First-principles data

## GaBN2 (P-4m2)
B3LYP results
mean atomic volume: 8.5 A^3/atom

## MgTiPtZn (F-43m)
SOGGA11 results
mean atomic volume: 16.2 A^3/atom

## Mg2STe (I-42d)
r2SCAN results
mean atomic volume: 27.7 A^3/atom

## Rb2NaKH4 (Cmmm)
rev-vdW-DF2 results
mean atomic volume: 22.0 A^3/atom

## HfNi2Cu (I-4m2)
r2SCAN+rVV10 results
mean atomic volume: 12.9 A^3/atom

## Pb2Zn3STe4 (R3m)
LDA results
mean atomic volume: 30.6 A^3/atom

## Ge2N2O (I4/mmm)
r2SCAN results
mean atomic volume: 13.2 A^3/atom
experiment: Ge2N2O (Cmc21): volume 13.68 Å³/atom (diffraction)

## ScZn3InO6 (R3m), under 2 GPa pressure
PBEsol results
mean atomic volume: 12.2 A^3/atom

## Hg3SeTe2 (P3m1)
OFR2 results
mean atomic volume: 32.8 A^3/atom

## Zr4AgGa (I422)
HSE06 results
mean atomic volume: 20.8 A^3/atom

## SiGe (P3m1), under 6 GPa pressure
Tersoff (force field) results
mean atomic volume: 20.0 A^3/atom

## HfPtGa (P6_3/mmc)
optB88-vdW results
mean atomic volume: 17.2 A^3/atom